DFT (PBEsol) predicts that In₄BAs₂Sb₃ (No. 8) has a lattice constant a of 7.446 Å, a lattice constant b of 4.300 Å and a lattice constant c of 18.03 Å.

PBE+D3(BJ) gives Bi4Se5S (Pm) a volume of 28 Å³/atom.

Experiment gives undoped Ba2ZnTeO6 (12-layer polytype, R-3m) a band gap of 3.52 eV (powder, UV-visible absorption). DFT (PBEsol) predicts that a substitutional yttrium impurity at the barium site (Y_Ba) in Ba₂ZnTeO₆ (No. 139) (substitution level 1/6) (remark: doubtful) has a computed widest gap near the Fermi level of 0.790 eV.

DFT-LDA gives a (010)-oriented Pb₂ZrTiO₆ surface (No. 38) (8.0 Å slab) a computed band gap of 2.4 eV.

hybrid DFT (HSE06) predicts that a (112̄0)-oriented Al₃BAs₄ surface (No. 160) (7.7 Å slab) has an ionization energy of 5.6 eV.

DFT (PBEsol) predicts that Ti3AlO6 (R3) has a density of states within about 0.4 eV of the Fermi level of 0.562 states/eV per atom.

optB88-vdW predicts that a neutral tantalum antisite on the molybdenum site (Ta_Mo) in TaMoS₄ (No. 187) (supercell of 24 atoms) (remark: doubtful) has a density of states within about 0.4 eV of the Fermi level of 0.454 states/eV per atom.

DFT (PBEsol) predicts that K substituting for Rb in RbMgH3 (Pm-3m) (1 in 8) has a lattice constant a of 4.055 Å, a mean distance from the doped site to its 12 nearest neighbours of 2.846 Å and a change in volume per atom of -0.801 %.